{"formula": "CdZnTe2", "sg": "R3m", "xc": "PET-MAD-S 1.6 (machine-learned potential)", "shear modulus (Hill average) [GPa]": 18.36, "Young's modulus (Hill average) [GPa]": 48.06, "elastic constant C11 [GPa]": 68.50, "elastic constant C12 [GPa]": 27.84, "elastic constant C13 [GPa]": 26.24, "elastic constant C33 [GPa]": 79.86}
{"formula": "WS₂", "case": "atomically thin sheet", "xc": "HSE06@PBE", "electron affinity [eV]": 3.60}
{"formula": "ZnMnTe2", "sg": "Pmmm", "xc": "HSE06", "calculated band gap [eV]": 0.00, "experiment": "ZnMnTe2 (alloy, F-43m): optical gap 2.0 eV (UV-vis-NIR absorption edge)"}
{"formula": "monoclinic GeC", "sg": "Cm", "xc": "PBE", "formation energy [eV per atom]": 0.72}